DFT results

Formula	Symmetry	System	Functional	Remark	Result	measured
ordered NbW0.5Mo1.5	Cmm2, no. 35	-	GGA-PBEsol	-	V/N 16.0 Å3/atom	-
CoNiSi4	P4/mmm, no. 123	neutral point defect Vac(Si), 24-atom cell	GGA-PBE	-	average nearest-neighbor outward relaxation at the defect site -0.004 Å; greatest distance moved by any host atom 0.053 Å	-
SrCu2Sb2	P4/nmm, no. 129	-	SevenNet-0 (machine-learned potential)	-	V/N 22.7 Å3/atom	-
InAl2GaAs3Sb	Cm	(010) surface, 6.2 Å film	PBE0@PBE	-	E_vac − E_CBM 4.22 eV	-
GeO2	Pa-3	neutral O vacancy, 24-atom cell	PBE+D3(BJ)	-	computed largest spacing between adjacent energy levels near the Fermi level 1.015 eV; computed gap between the highest occupied and lowest unoccupied levels 1.015 eV	undoped GeO2 (rutile, P42/mnm): band gap 4.68 eV
Fe	Fm-3m, no. 225	(111) face, 17.7 Å film	GGA-PBE	doubtful: it includes the strain energy of another functional's geometry	surface energy σ 2.73 J/m^2	Fe (bcc, Im-3m): mean surface energy 2.1 J/m²
skippenite (Bi2Se2Te)	R-3m, no. 166	-	DFT-LDA	-	computed E_g^dir 0.429 eV	Bi2Se2Te (alloy, R-3m): band gap 0.25 eV (ARPES at 10-80 K)
β-Si3N4	P63/m	(0001) surface, 7.3 Å film	r²SCAN	doubtful: it includes the strain energy of another functional's geometry	surface energy σ 3.04 J/m^2	Si3N4 (phase not stated): mean surface energy 1.8 J/m² (clean powder surface)
Ge4STe3	Cm	neutral H interstitial, 32-atom cell, from the pure elements	GGA-PBE	-	ΔE_f 1.00 eV	-
Fe2Si	I4/mmm	(001) surface, 13.2 Å film	r²SCAN	doubtful: it includes the strain energy of another functional's geometry	surface energy σ 2.32 J/m^2	-
TiNbC	P3m1, no. 156	-	GGA-PBE	-	lowest zone-center optical phonon frequency (negative if imaginary) 178.2 cm⁻¹	-
PdPb2	I4/mcm, no. 140	point defect Sn(Pb), 1 in 16	GGA-PBEsol	doubtful: it includes the strain energy of another functional's geometry	substitution energy E_sub -0.26 eV	-
WSTe	R3m, no. 160	2D slab, 1 layer	optB86b-vdW	doubtful	ionization potential (IP) 5.91 eV	-
Ta2MoN3	R32, no. 155	-	r²SCAN	-	formation energy from the elements -1.05 eV per atom	-
CuTeBr	Fddd, no. 70	2D slab, 2 layers	SevenNet-0+D3(BJ) (machine-learned potential)	-	cleavage energy E_cl 0.43 J/m^2	-
Ga3PAsSb	P3m1, no. 156	point defect Te(Sb), 1 in 4	GGA-PBEsol	doubtful	substitution energy E_sub 0.04 eV	-
MnO	R-3m, no. 166	neutral point defect Vac(O), 28-atom cell	GGA-PBEsol	-	computed largest spacing between adjacent energy levels near the Fermi level 0.430 eV; computed gap between the highest occupied and lowest unoccupied levels 0.430 eV	undoped MnO (Fm-3m): band gap 3.6 eV (298 K)
ordered In0.25Al0.75As0.25Sb0.75	R3m, no. 160	point defect Cd(In), 1 in 4	HSE	doubtful	total magnetization of the cell 0.000 Bohr magnetons; highest spin moment of any atom 0.000 Bohr magnetons	-
CoNiSi2	Pmn21	(010) surface, 15.5 Å film	GGA-PBEsol	-	average nearest-neighbour interatomic distance 2.254 Å; film thickness (nucleus to nucleus) 14.62 Å; smallest interatomic separation 2.243 Å	-
ordered Ga0.75Al0.25N	P3m1, no. 156	point defect S(N) (site 3 of 4), 1 in 16	r²SCAN	doubtful: it includes the strain energy of another functional's geometry	substitution energy E_sub 3.39 eV	-
Zr2TiN3	I4/mmm, no. 139	neutral point defect Vac(Zr), 30-atom cell	r²SCAN	-	mean density of states in a window of roughly ±0.4 eV centred on E_F 0.284 states/eV per atom	-
PtS2	P-3m1, no. 164	2D slab, 2 layers	PET-MAD-S 1.6+D3(BJ) (machine-learned potential)	-	cleavage energy E_cl 0.50 J/m^2	-
Bi2GaSbS6	-	2D slab	RPBE	doubtful: it includes the strain energy of another functional's geometry	mixing enthalpy ΔH_mix with respect to BiSbS3 and BiGaS3 in the same 2D structure 19.65 meV/atom	-
ordered Sn0.25Si0.75O2	P2/m, no. 10	point defect N(O) (site 4 of 4), 6.25% N	HSE06@PBE	doubtful	computed largest spacing between adjacent energy levels near the Fermi level 2.056 eV	-